Crystal, Space group, Case, Method, Result, experiment
wurtzite BP, -, +1% biaxial strain parallel to (10-10), DFT (r2SCAN), computed min. direct gap 2.869 eV, "BP (F-43m): smallest direct gap = 4.25 eV (film, photo- and electroreflectance)"
RbLi2YCl6, "R-3, no. 148", shear strain of +3.6% between the [0001] and [1-100] directions, hybrid DFT (HSE06), computed min. direct gap 6.845 eV; strain energy Es 0.577 meV per atom; shear stress 0.173 GPa, -
PtN2O2, R-3m, "+4.5% biaxial strain in the (0001) plane, other dimensions held", LAK, computed min. direct gap 2.236 eV, -
MgCdZnS3, "R3m, no. 160", "under uniaxial strain of +2% in the [11-20] direction, other dimensions fixed", DFT (LDA), computed min. direct gap 1.476 eV, -